Calculations on a sheet of GeSb2Se4 in R3m (2 layers) with rev-vdW-DF2 (remark: doubtful) yield an average layer-to-layer distance of 13.18 Å.
With DFT-LDA, we obtain for the neutral Ga vacancy (VGa) (site 3 of 3) in trigonal Ga$_3$Al$_3$P$_5$As in P3m1 (supercell size: 36 atoms) (remark: doubtful) a net magnetic moment of the simulation cell (spin only) of 0.000 Bohr magnetons and a maximum local spin moment of 0.000 Bohr magnetons.
With r2SCAN meta-GGA, we obtain for neutral antisite Al on the Zn sublattice (AlZn) in ZnAl$_2$O$_4$ spinel in Fd$\bar{3}$m (vs. pure elements, 28 atoms/cell) an E$_f$ of 0.1 eV.
Calculations on a nanosheet of orthorhombic Sb$_2$Se$_3$ in Pnma (1L nanosheet) with PBE+D3(BJ) yield a cleavage energy E$_{cl}$ of 0.6 J m-2.
With EAM (force field), we obtain for the (010) surface of orthorhombic Fe$_3$Ni in Cmmm (5.8 Å thin film) an E$_{surf}$ of 1.6 J m-2.
With DFT (PBE), we obtain for the (311) surface of Rh (17.1 Å thin film) an electronic density of states near the Fermi level (within about 0.2 eV) of 1.476 states/eV per atom.
Calculations on the (11$\bar{2}$0) surface of wurtzite CdS in P6$_3$mc (4.1 Å thin film) with PBEsol+D3(BJ) yield an ionization potential of 6.1 eV. Experimentally, CdS (P63mc) has an ionisation energy of 7.26 eV (photoemission).
With SevenNet-0 (machine-learned potential), we obtain for trigonal WAlN$_2$ in P3m1 an enthalpy of formation of -0.6 eV atom⁻¹.
With DFT (PBE), we obtain for the (11$\bar{2}$0) surface of rhombohedral GaAlPSb in R3m (6.1 Å thin film) (remark: doubtful: the gap is so narrow that the bands may be crossed or inverted) a calculated min. direct gap of 0.131 eV.
With DFT (PBEsol), we obtain for tetragonal CsTiICl$_2$ in P4/mmm a calculated VBM–CBM gap of 0.0 eV.
Calculations on the (10-10) surface of Au2CuSn3 in P-3m1 (3.7 Å film) with r2SCAN meta-GGA yield an electronic density of states near the Fermi level (within about 0.2 eV) of 0.490 states/eV per atom.
With r2SCAN meta-GGA, we obtain for a (111) film of Cr (about 11 Å thick, with Fe for the outermost Cr) (remark: doubtful) an E$_{vac}$ − E$_F$ of 4.0 eV.
Calculations on the (010) surface of orthorhombic TaNbAsP in Imm2 (8.5 Å thin film) with PW91 yield an E$_{vac}$ − E$_F$ of 4.7 eV.
Calculations on a neutral native Mg interstitial (Mg$_{\mathrm{i}}$) in monoclinic Na$_2$MgSiO$_4$ in Pc (supercell size: 32 atoms) with DFT (PBE) yield a maximum host-atom displacement of 1.605 Å.
Calculations on a thin (110)-oriented layer of BeOs$_2$Si (slab thickness of about 8 Å, surface indexed in the ordered cell) with DFT (PBEsol) yield an a of 4.050 Å, a cell length b of 5.728 Å, a mean nearest-neighbor separation of 2.446 Å and a geometric thickness (center to center of the outermost atoms) of 6.133 Å.
Calculations on the (001) surface of rock-salt PbS (14.6 Å thin film) with HSE06 hybrid DFT yield a calculated min. direct gap of 1.131 eV. Experimentally, bulk PbS (rocksalt, Fm-3m) has a smallest direct gap of 0.41 eV (300 K).
With r²SCAN+rVV10, we obtain for the (010) surface of orthorhombic AlNbO$_4$ in Pbcn (11.3 Å thin film) an ionization potential of 7.1 eV.
Calculations on a thin (110)-oriented layer of Ni (approx. thickness 7 Å, Cu instead of the outermost Ni) with DFT (PBEsol) yield a net magnetization of 0.3 μ_B/atom.
With DFT-LDA, we obtain for S-site Cl (ClS) in monoclinic Sn$_2$SSe$_3$ in P2/m (on 1 of 4 sublattice sites) (remark: doubtful: it includes the strain energy of another functional's geometry) a substitution energy of -0.8 eV.
With DFT (PBEsol), we obtain for the (11-20) surface of Ga5PAs2Sb2 in R3m (8.2 Å film) an electron affinity χ of 4.1 eV.
With SevenNet-l3i5 (machine-learned potential), we obtain for monoclinic LuScTi$_2$O$_7$ in C2 a bulk modulus B$_0$ of 131 GPa.
Calculations on a neutral Rh vacancy in RuRhCoAl3 in Amm2 (24-atom cell) with DFT (PBE) yield an electronic density of states near the Fermi level (within about 0.4 eV) of 0.412 states/eV per atom.
Calculations on the (10$\bar{1}$0) surface of trigonal PdTe$_2$ in P$\bar{3}$m1 (14.1 Å thin film) with DFT (PBE) yield an E$_{surf}$ of 0.4 J m-2.
With DFT-LDA, we obtain for InP a polycrystalline longitudinal sound velocity of 4.898 km/s, a S-wave velocity of the polycrystalline material of 2.648 km/s and a θ$_D$ from elastic constants of 301.4 K. As measured, it has a longitudinal speed of sound of 5.16 km/s, a transverse speed of sound of 3.103 km/s (zincblende, 300 K, one of two shear modes) and a Debye temperature of 420 K (cubic, 300 K).
Calculations on tetragonal MgPbO$_2$ in P4mm with rev-vdW-DF2 yield an atomic volume of 18 Å^3/atom.
With DFT (PBE), we obtain for the (010) surface of orthorhombic SrCaSi in Pnma (9.8 Å thin film) an electron affinity χ of 2.4 eV.
Calculations on the (11$\bar{2}$0) surface of 2H-SiGe (hydrogen-terminated film, 3.9 Å thick) with DFT (PBEsol) yield an ionization potential of 5.5 eV.
With DFT (PBE), we obtain for the (110) surface of GaAs (12.2 Å thin film) an E$_{surf}$ of 0.6 J m-2. Measurements on the (110) surface of GaAs (F-43m) find a surface energy of 0.87 J/m² ((110) face, fracture energy, fracture experiments).
With DFT (PBE), we obtain for the neutral F vacancy (VF) (next to 6 F and 3 Lu) in trigonal LuF$_3$ in P$\bar{3}$c1 (supercell size: 24 atoms) an average outward displacement of the defect's nearest neighbors of -0.368 Å and a maximum host-atom displacement of 0.520 Å.
Calculations on a nanosheet of monoclinic VCrP$_2$Se$_8$ in C2 (2L) with rVV10 yield a cleavage energy E$_{cl}$ of 0.4 J m-2.
With SevenNet-l3i5 (machine-learned potential), we obtain for the (110) surface of cubic CsRbGeF$_6$ in F$\bar{4}$3m (6.4 Å thin film) an E$_{surf}$ of 0.1 J m-2.
Calculations on a sheet of HfZrS4 in C2/m (1 layer) with optB88-vdW yield a cleavage energy E$_{cl}$ of 0.4 J m-2.